Computed values

Calculations on HoPO4 in I41/amd with r2SCAN+D3 (remark: the highest polar mode's) yield a long-wavelength transverse optical (TO) phonon frequency of 1068 cm-1.

Calculations on Bi$_{5}$Ti$_{3}$Cs in P6/mmm with DFT-LDA yield a shear modulus of a randomly oriented polycrystal of 18.1 GPa, a polycrystalline Young's modulus E of 46.0 GPa, an isotropic Poisson ratio ν of 0.271, a second-order elastic constant C$_{11}$ of 97.9 GPa, a second-order elastic constant C$_{12}$ of 44.7 GPa and a second-order elastic constant C$_{13}$ of 16.4 GPa.

With r2SCANh, we obtain for tetragonal Pb$_{3}$O$_{4}$ a theoretical band gap of 2.16 eV. When Pb3O4 (P42/mbc) is measured, the band gap is 2.25 eV (red lead).

With revPBE, we obtain for B20 OsSi a volume per atom of 13.8 Å³/atom. As measured, it has a volume of 13.22 Å³/atom (diffraction).

Calculations on LiZnP in F-43m with B3LYP yield a volume per atom of 16.3 Å³/atom. Measurements on it find a volume of 16.08 Å³/atom (diffraction).

With GGA-PBE, we obtain for BiTeCl in P63mc a formation energy per atom of -0.62 eV per atom. In experiments on it, the formation enthalpy is -165.2 kJ/mol (298 K, from decomposition vapour pressure data).

With MS2, we obtain for cubic perovskite TiSrO$_{3}$ a formation energy per atom of -3.28 eV per atom. Experimentally, it has a formation enthalpy of -1672.4 kJ/mol (298 K).

Calculations on CaC2-type LuC2 in I4/mmm with vdW-DF2 yield a volume per atom of 13.8 Å³/atom.

Calculations on Sn$_{3}$CdCs$_{2}$Se$_{8}$ in P2$_{1}$2$_{1}$2$_{1}$ with HSEsol yield a volume per atom of 33.8 Å³/atom. Experimentally, it has a volume of 33.44 Å³/atom (293 K, diffraction).

With r²SCAN, we obtain for Bi$_{4}$Pb$_{7}$Se$_{13}$ in C2/m an a of 14.204 Å, a lattice constant b of 4.255 Å, a unit-cell parameter c of 23.872 Å and a lattice parameter β of 96.78 deg. In experiments on it, a = 13.991, b = 4.262, c = 23.432 Å (300 K, on the paper's own axes).

With rVV10, we obtain for AlTi$_{3}$C$_{2}$ MAX phase an a of 3.091 Å and a unit-cell parameter c of 18.676 Å. Experimentally, it has a = 3.072 Å (hexagonal MAX phase (312), synchrotron powder XRD).

Calculations on GdFeO3 in Pnma with PBE+D3 yield an optical permittivity ε$_{opt}$ of 12.1.

With PBE0, we obtain for perovskite OsNaO$_{3}$ a local spin moment on Os of 1.25 μB. In experiments on OsNaO3 (Pnma), the ordered moment is 1 μB (for Os, by neutrons and x-rays).

With vdW-DF-cx, we obtain for BSb in F$\bar{4}$3m a formation energy per atom of 0.35 eV per atom.

Calculations on Li2Pt3B in P4332 with BEEF-vdW yield an a of 6.872 Å. Experiment gives Li2Pt3B (P4332) a = 6.755 Å (filled β-Mn type).

With revPBE, we obtain for MgTe$_{2}$O$_{5}$ in Pbcn an ε$_{s}$ of 15.5. Experiment gives MgTe2O5 (Pbcn) a static permittivity of 10.5 (ceramic, at 5.3 GHz).